{"compound": "thortveitite-type Sc2Ge2O7", "system": "substitutional silver impurity at the scandium site, doped with 25% silver", "method": "hybrid DFT (HSE06)", "calculated widest gap near the Fermi level [eV]": 3.215, "calculated gap between filled and empty levels [eV]": 1.470}
{"compound": "monoclinic CdZn3S2Se2", "space_group": "Pm, No. 6", "method": "GW (G0W0 from r²SCAN)", "calculated widest gap near the Fermi level [eV]": 2.433, "calculated gap between filled and empty levels [eV]": 2.433}
{"compound": "trigonal Hg2Zn4S5Se", "space_group": "P3m1, No. 156", "system": "substitutional gallium impurity at the mercury site (site 1 of 2), 1/6 substitution", "method": "hybrid DFT (HSE06)", "remark": "doubtful: the k-mesh, or the interpolation on it, may be too coarse", "calculated widest gap near the Fermi level [eV]": 1.133}
{"compound": "hexagonal YGaO3", "space_group": "P63cm, No. 185", "method": "DFT (PBEsol)", "calculated widest gap near the Fermi level [eV]": 3.056, "calculated gap between filled and empty levels [eV]": 3.056}
{"compound": "orthorhombic MgSnO2", "space_group": "Fmm2, No. 42", "method": "DFT-LDA", "calculated widest gap near the Fermi level [eV]": 2.386, "calculated gap between filled and empty levels [eV]": 2.386}
{"compound": "orthorhombic SrSnO3", "space_group": "Pnma, No. 62", "method": "evGW@r²SCAN", "calculated widest gap near the Fermi level [eV]": 4.385, "calculated gap between filled and empty levels [eV]": 4.385, "expt.": "band gap 4.16 eV"}
{"compound": "rhombohedral AgInSe2", "space_group": "R-3m, No. 166", "system": "substitutional aluminum impurity at the indium site, 1/7 substitution", "method": "HISS+SOC", "calculated widest gap near the Fermi level [eV]": 0.712, "calculated gap between filled and empty levels [eV]": 0.712, "expt.": "undoped AgInSe2 (I-42d): band gap 1.2 eV (powder, optical band gap)"}
{"compound": "monoclinic GaAl3N4", "space_group": "P21, No. 4", "system": "substitutional germanium impurity at the aluminum site (site 2 of 3), 1/12 substitution", "method": "hybrid DFT (HSE06)", "calculated widest gap near the Fermi level [eV]": 4.207, "calculated gap between filled and empty levels [eV]": 0.000, "expt.": "Al0.75Ga0.25N (alloy, wurtzite, P63mc): band gap 5.25 eV (film, 300 K, deep-UV photoluminescence)"}
{"compound": "tetragonal rutile SnO2", "system": "substitutional tellurium impurity at the tin site, 1/8 substitution", "method": "HSE12", "calculated widest gap near the Fermi level [eV]": 2.056, "calculated gap between filled and empty levels [eV]": 2.056, "expt.": "undoped SnO2 (P42/mnm): band gap 3.6 eV (300 K, optical)"}
{"compound": "SrAl2Se2Te2", "space_group": "Cccm", "system": "neutral Se-on-Te antisite, 28-atom cell", "method": "B3PW91", "calculated widest gap near the Fermi level [eV]": 3.409, "calculated gap between filled and empty levels [eV]": 3.409}
{"compound": "Ca2Mn2O2SSe", "space_group": "P1", "system": "Fe substituting for Mn (9-fold site), 1 in 8", "method": "r²SCAN+rVV10", "calculated widest gap near the Fermi level [eV]": 1.364, "calculated gap between filled and empty levels [eV]": 1.364}
{"compound": "InGaAsSb", "space_group": "Cm", "system": "neutral In-on-Ga antisite (site 1 of 3), 36-atom cell", "method": "PBE0", "remark": "doubtful", "calculated widest gap near the Fermi level [eV]": 0.519, "calculated gap between filled and empty levels [eV]": 0.519}
{"compound": "tetragonal Sc6InN7", "space_group": "I4/mmm, No. 139", "method": "r²SCAN+D3(BJ)", "calculated widest gap near the Fermi level [eV]": 0.476, "calculated gap between filled and empty levels [eV]": 0.476}
{"compound": "triclinic Ga3Al3PAs5", "space_group": "P1, No. 1", "system": "neutral gallium vacancy defect (site 2 of 3), 24-atom host supercell", "method": "DFT (PBEsol)", "calculated widest gap near the Fermi level [eV]": 0.913, "calculated gap between filled and empty levels [eV]": 0.000}
{"compound": "CsPbIrH6", "space_group": "P3m1", "system": "neutral Cs vacancy, 72-atom cell", "method": "hybrid DFT (HSE06)", "calculated widest gap near the Fermi level [eV]": 1.003, "calculated gap between filled and empty levels [eV]": 0.666, "net spin moment of the cell [μB]": 1, "largest spin moment on one atom [μB]": 0.103}
{"compound": "Cs5AgO2Te", "space_group": "P4/mmm", "system": "neutral O vacancy, 36-atom cell", "method": "DFT (r2SCAN)", "calculated widest gap near the Fermi level [eV]": 0.795, "calculated gap between filled and empty levels [eV]": 0.587}
{"compound": "trigonal Eu2H3Cl", "space_group": "P-3m1, No. 164", "system": "substitutional bromine impurity at the chlorine site, 1/4 substitution", "method": "hybrid DFT (HSE06)", "calculated widest gap near the Fermi level [eV]": 1.477, "calculated gap between filled and empty levels [eV]": 1.477, "net spin moment of the cell [μB]": 56, "largest spin moment on one atom [μB]": 6.818}
{"compound": "monoclinic Cd3HgSe2Te2", "space_group": "Cm, No. 8", "system": "substitutional sulfur impurity at the tellurium site (next to 2 Cd and 2 Hg), 1/8 substitution", "method": "HSEsol", "calculated widest gap near the Fermi level [eV]": 0.740, "calculated gap between filled and empty levels [eV]": 0.740}
{"compound": "NaNbS6", "space_group": "Cc", "system": "neutral He interstitial, 32-atom cell", "method": "TASK", "calculated widest gap near the Fermi level [eV]": 2.160, "calculated gap between filled and empty levels [eV]": 2.160}
{"compound": "monoclinic Ca3TeO6", "space_group": "P21/c, No. 14", "system": "substitutional phosphorus impurity at the oxygen site (site 2 of 3), 1/24 substitution", "method": "DD-r²SCANH", "remark": "doubtful", "calculated widest gap near the Fermi level [eV]": 3.108}
{"compound": "cubic Al4Sb3P", "space_group": "P-43m, No. 215", "method": "DFT-LDA", "calculated widest gap near the Fermi level [eV]": 0.849, "calculated gap between filled and empty levels [eV]": 0.849}
{"compound": "monoclinic Li3ScB2O6", "space_group": "P21/c, No. 14", "system": "substitutional zinc impurity at the boron site, 1/8 substitution", "method": "DD-RSH-CAM", "remark": "doubtful", "calculated widest gap near the Fermi level [eV]": 4.532}
{"compound": "tetragonal InAl2NAs2", "space_group": "I-4m2, No. 119", "method": "hybrid DFT (HSE06)", "calculated widest gap near the Fermi level [eV]": 0.300, "calculated gap between filled and empty levels [eV]": 0.300}
{"compound": "tetragonal MgTl2SnS4", "space_group": "I-42m, No. 121", "system": "substitutional antimony impurity at the tin site, 1/4 substitution", "method": "DFT (r2SCAN)", "calculated widest gap near the Fermi level [eV]": 0.627, "calculated gap between filled and empty levels [eV]": 0.317}
{"compound": "SiP", "space_group": "P-3m1", "system": "In substituting for Si, 1 in 18", "method": "HSE06+D3(BJ)", "calculated widest gap near the Fermi level [eV]": 0.375, "calculated gap between filled and empty levels [eV]": 0.000, "expt.": "undoped SiP (Cmc21): band gap 1.71 eV"}
{"compound": "MgAuF5", "space_group": "P-1", "system": "Ag substituting for Mg, 1 in 4", "method": "DD-r²SCANH", "calculated widest gap near the Fermi level [eV]": 6.506, "calculated gap between filled and empty levels [eV]": 6.506, "net spin moment of the cell [μB]": 1, "largest spin moment on one atom [μB]": 0.732}
{"compound": "MgHg2STe2", "space_group": "Cm", "method": "DD-RSH-CAM", "calculated widest gap near the Fermi level [eV]": 0.990, "calculated gap between filled and empty levels [eV]": 0.990}
{"compound": "CaMg2S3", "space_group": "Immm", "method": "DFT (PBEsol)", "calculated widest gap near the Fermi level [eV]": 2.908, "calculated gap between filled and empty levels [eV]": 2.908}
{"compound": "Y6ZnGeN8", "space_group": "P-42m", "system": "neutral N vacancy (next to 1 Ge), 32-atom cell", "method": "hybrid DFT (HSE06)", "remark": "doubtful", "calculated widest gap near the Fermi level [eV]": 0.594}
{"compound": "SnSSe", "system": "2D form", "method": "DFT (r2SCAN)", "calculated widest gap near the Fermi level [eV]": 1.214, "calculated gap between filled and empty levels [eV]": 1.214}
{"compound": "monoclinic MgCd2Hg2Te5", "space_group": "Cm, No. 8", "system": "substitutional indium impurity at the cadmium site (site 2 of 2), 1/6 substitution", "method": "DFT (r2SCAN)", "calculated widest gap near the Fermi level [eV]": 0.256, "calculated gap between filled and empty levels [eV]": 0.000}
{"compound": "orthorhombic In5GaP5Sb", "space_group": "Pmm2, No. 25", "method": "DD-PBE0", "calculated widest gap near the Fermi level [eV]": 0.511, "calculated gap between filled and empty levels [eV]": 0.511}